First-principles data

formula	symmetry	system	experiment	method	remark	calculated bandgap [eV]
B4 ZnO	-	-	band gap = 3.2 eV (wurtzite)	HSE06@PBE	-	2.46
wurtzite SiGe	-	(10-10) surface, hydrogen-terminated film, 16.9 Å thick	Si0.5Ge0.5 (alloy, amorphous): optical gap = 1.45 eV (film, hydrogenated a-Si,Ge:H, about 50 at.% Ge, glow discharge, Tauc plot)	LDA	-	0.54
CdHg2S3	Cmc21	-	-	HSEsol	-	0.88
ZnH2SeO5	C2/c	-	-	HSE06@PBE	-	4.70
HfTiSe4	Pc	-	-	HSEsol	doubtful: the step to a band edge, which was taken from another method's bands, may not hold here	0.55
tetragonal ZrO2	-	(101) surface, 8.8 Å thick film	bulk ZrO2 (tetragonal, P42/nmc): band gap = 5.8 eV	LDA	-	3.52
Ga4SeS3	Cm	atomically thin sheet, 1-layer	-	r²SCAN+D3(BJ)	-	2.80
GaAlO3	Pmn21	-	GaAlO3 (alloy, R-3c): band gap = 6.45 eV (film, XPS energy-loss onset)	PBE	-	2.53
LaRu3SiSb	P-6m2	(11-20) surface, 5.7 Å thick film	-	PBEsol	-	0.00
Li2PdO2	Immm	(010) surface, 3.8 Å thick film	-	PBE	-	1.15
ReSTe	P63mc	sheet, 1 layer	-	PBE+rVV10L	-	0.00
Mg5ZnCdSe7	Imm2	-	-	PBEsol	-	0.29
Cu2GeSe3	Cc	(010) surface, 17.6 Å film	bulk Cu2GeSe3 (Cc): band gap = 0.81 eV (300 K, optical absorption edge)	PBEsol	doubtful: the gap is so narrow that the bands may be crossed or inverted	0.09
CdO	Fm-3m	(001) surface, 4.8 Å film	bulk CdO (Fm-3m): optical gap = 2.5 eV	PBEsol	-	0.00
Ba2PCl	R-3m	(11-20) surface, 9.2 Å film	-	HSE06@PBE	-	1.83
ZrSnS4	P2/m	-	-	HSE06	-	0.49
Bi2InSbSe6	Cm	-	-	PBE+D3(BJ)	-	0.45
α-cristobalite SiO2	-	(001) surface, 8.8 Å thick film	bulk SiO2 (phase not stated): band gap = 9.0 eV (300 K)	PBEsol	-	3.62
monoclinic AlNbO4	-	(001) surface, 12.3 Å thick film	-	HSE06@PBE	-	5.33
white tin (Sn)	-	(110) surface, 6.2 Å thick film	bulk Sn (I41/amd): band gap = 0 eV (a metal, no gap)	LDA (VWN)	-	0.00
GeO2	P6422	-	GeO2 (amorphous): optical gap = 5.6 eV (absorption edge, fused glass)	HSE06@PBE	-	4.85
InGaSTe	-	atomically thin sheet	-	HSE06@PBE	-	2.14
Mo3Ag2	C2/m	-	-	rev-vdW-DF2	-	0.00
AlB2P3	P3m1	(11-20) surface, 3.4 Å thick film	-	HSEsol	-	2.30